First-principles data

silica [P2_12_12_1] | r2SCAN | formation energy: -3.0 eV per atom; vs experiment: SiO2 (phase not stated): formation enthalpy -911 kJ/mol (298 K, crystalline)
C16H20B2N2 [P-1] | r²SCAN+D4 | theoretical band gap: 1.9 eV
CsAu3Ga4 [P4/mmm] | r²SCAN+rVV10 | formation energy: -0.2 eV per atom
Zn2SiS2 [P3m1] | r2SCAN | density: 3.75 g/cm³ | cohesive energy: 3.44 eV/atom
In2Ti5O12 [C2/m] | r2SCAN | volume: 13 Å³ per atom
Bi2SeS2 [R-3m] | r²SCAN+rVV10 | lattice thermal conductivity along a at 300 K by the Boltzmann equation in r2SCAN: 3.12 W/(m K) | lattice thermal conductivity along b at 300 K by the Boltzmann equation in r2SCAN: 3.12 W/(m K) | lattice thermal conductivity along c at 300 K by the Boltzmann equation in r2SCAN: 0.94 W/(m K) | free path beyond which half of the heat is carried at 300 K by the Boltzmann equation in r2SCAN: 31.7 nm | mean lattice thermal conductivity with one isotope of each element at 300 K by the Boltzmann equation in r2SCAN: 2.40 W/(m K) | share of the heat-carrying phonons' scattering that is by four-phonon collisions at 300 K by the Boltzmann equation in r2SCAN: 9.0 %; vs experiment: Bi2SeS2 (Pnma): thermal conductivity 0.72 W/(m K) (polycrystal, 98% dense, 295 K, less the electrons' part, laser flash), thermal conductivity 0.87 W/(m K) (polycrystal, 99% dense, 295 K, less the electrons' part, laser flash)
Au3ScO6 [P-1], temperature: 300 | r2SCAN | lattice thermal conductivity along c at 300 K by the Boltzmann equation in r2SCAN: 10.56 W/(m K)
GdRu2Sb [Fm-3m], temperature: 300 | Boltzmann equation in PET-OMat, on a structure that the potential relaxed and DFT didn't (remark: without scattering by electrons or spins) | mean lattice thermal conductivity at 300 K by the Boltzmann equation in a learned potential: 8.01 W/(m K) | lattice thermal conductivity in its best direction at 300 K by the Boltzmann equation in a learned potential: 8.01 W/(m K) | lattice thermal conductivity in its worst direction at 300 K by the Boltzmann equation in a learned potential: 8.01 W/(m K) | ratio of the best direction's lattice thermal conductivity to the worst's at 300 K by the Boltzmann equation in a learned potential: 1.00 | mean lattice thermal conductivity with one isotope of each element at 300 K by the Boltzmann equation in a learned potential: 8.75 W/(m K) | lattice thermal conductivity along a at 300 K by the Boltzmann equation in a learned potential: 8.01 W/(m K)
sodium metaborate [R-3c] | r2SCAN | volume: 11 Å³ per atom; vs experiment: volume 11.08 Å³/atom (diffraction)
TaSi2P4 [P6_3/mmc] | r²SCAN+D4 | density: 4.45 g/cm³ | energy above competing phases: 58 meV/atom | states at Fermi level: 0.30 per eV per atom
Fe8NiPd3 [P4/mmm] | r2SCAN | density: 8.94 g/cm³ | energy above competing phases: 65 meV/atom | cohesive energy: 4.55 eV/atom | states at Fermi level: 0.97 per eV per atom
MgBe4S5 [P21], (001) surface | r²SCAN+rVV10 | surface energy: 0.7 J/m²